| compound | symmetry | method | atomic volume [Å³/atom] | observed |
|---|---|---|---|---|
| intermetallic CaLa$_{3}$In$_{2}$ | Pmma, orthorhombic | DFT (r2SCAN) | 32.7 | - |
| intermetallic Sc$_{6}$Ru$_{5}$Zn | Immm, orthorhombic | DFT (r2SCAN) | 16.6 | - |
| Ag3UCl8 | No. 21 | r2SCAN+U | 28.6 | - |
| intermetallic VRhIrGa | I-4m2, tetragonal | DFT (r2SCAN) | 13.7 | - |
| SrNiRhAs2 | I-4m2 | DFT (r2SCAN) | 19.4 | - |
| AgCoO$_{3}$ (silver cobalt oxide) | P-1, triclinic | r2SCAN+U | 10.6 | - |
| intermetallic NbRuPtZn | I-4m2, tetragonal | DFT (r2SCAN) | 14.9 | - |
| intermetallic TiCu$_{5}$Ga$_{2}$ | P4/mmm, tetragonal | DFT (r2SCAN) | 12.8 | - |
| Cl$_{2}$H$_{2}$MgMnO$_{2}$ | P3m1, trigonal | r2SCAN+U+rVV10 | 13.0 | - |
| NaH$_{2}$AsO$_{4}$·H$_{2}$O | P2$_{1}$2$_{1}$2$_{1}$, orthorhombic | DFT (r2SCAN) | 10.1 | NaAsH4O5 (P21/m): volume 10.66 Å³/atom (diffraction) |
| intermetallic Mo$_{3}$Mn | Pm-3n, cubic | DFT (r2SCAN) | 15.0 | - |
| RaFe$_{2}$P$_{2}$ (radium iron phosphide) | I4/mmm, tetragonal | DFT (r2SCAN) | 20.2 | - |